First-principles data

Within r2SCAN, Li6TiSi (space group R-3m) is found to have a mean atomic volume of 16.8 A^3/atom.

Bi₂Be₃Cl₁₂ (space group Amm2) was studied in HSE06, where its calculated Eg equals 2.94 eV.

CaNiSnN₂ (space group P2/m) was studied in the learned potential PET-OMATPES, at its own relaxed structure and not DFT's, where its V0 (MLIP-relaxed structure) equals 18.06 A^3/atom, its MLIP formation energy (MLIP-relaxed structures) equals -0.206 eV atom⁻¹ and its energy relative to competing phases from a machine-learning potential at its own optimized geometries equals 294 meV atom⁻¹.

Sc₃VO₆ (space group R3̄) was studied in a test of r²SCAN+U's magnetic order (no splitting calculated) (remark: not an altermagnet), where its average altermagnetic spin splitting (HSE06) equals 0.000 eV.

BiPtO₄ (space group Pna2₁) was studied in r²SCAN+rVV10, where its net spin moment equals 0.00 μ_B/atom.

MnTiN (space group P4/mmm) was studied in r2SCAN, where its modulus of elasticity in shear equals 118 GPa and its tensile modulus equals 279 GPa.

LaCu3Sb2 (space group P-3m1) was studied in a learned potential, harmonic, on a structure that the potential relaxed and DFT didn't, where its lowest zone-center optical phonon frequency (MLIP, imaginary shown as negative) equals 55 cm⁻¹, its highest Γ-point phonon frequency without LO-TO splitting (machine-learning potential) equals 190 cm⁻¹, its MLIP-predicted frequency of the softest cell-doubling mode (negative for an unstable mode) equals -31 cm⁻¹, its frequency of the most unstable phonon mode with a machine-learned interatomic potential (negative, or 0 if all modes are stable) equals -31 cm⁻¹ and its MLIP maximum phonon frequency equals 202 cm⁻¹.

AlMo₃N₅ (space group P4/nmm) was studied in r2SCAN, where its crystal density equals 6.16 g cm⁻³, its decomposition energy ΔEd (compound minus competing phases) equals 277 meV atom⁻¹, its cohesive energy of the solid equals 5.46 eV atom⁻¹ and its density of states at the Fermi level equals 0.19 per eV per atom.

Within r2SCAN, CuHfF₂ (space group I4̄) is found to have a formation energy from the elements of -2.47 eV atom⁻¹.

Within r2SCAN, wurtzite-stannite Cu₂MgSiS₄ is found to have a mean atomic volume of 18.6 A^3/atom. When it is measured, the volume is 18.83 Å³/atom (293 K, diffraction).

Mn(O2)(SO4)·4H2O (space group C2/c) was studied in r²SCAN+U+rVV10, where its net spin moment equals 0.00 μ_B/atom.

V₂WO₇ (space group P2₁/c) was studied in r²SCAN+U+rVV10, where its calculated Eg equals 0.36 eV.